DFT-PBEsol predicts that RbLiF<sub>2</sub> [C2/c] (uniaxially strained by +2% along [100], zero transverse strain) has an average nearest-neighbor distance of 2.081 Å, a minimum first-shell distance around Li of 1.824 Å and a longest Li bond length in the first coordination shell of 1.884 Å. PBE+D3(BJ) gives orthorhombic As a V/N of 21.7 Å³/atom. When As (Cmce) is measured, the volume is 22.13 Å³/atom (diffraction). DFT-r2SCAN predicts that GeSi5 [Cm] (+1.2% biaxial strain in the (001) plane) has a strain energy of 3.871 meV atom⁻¹ and an average in-plane stress (σ<sub>xx</sub> + σ<sub>yy</sub>)/2 (tensile > 0) of 2.345 GPa. DFT-PBEsol predicts that MoSiC2 [P63mc] (-1% uniaxial strain along [0001]) has a V/N of 11.4 Å³/atom.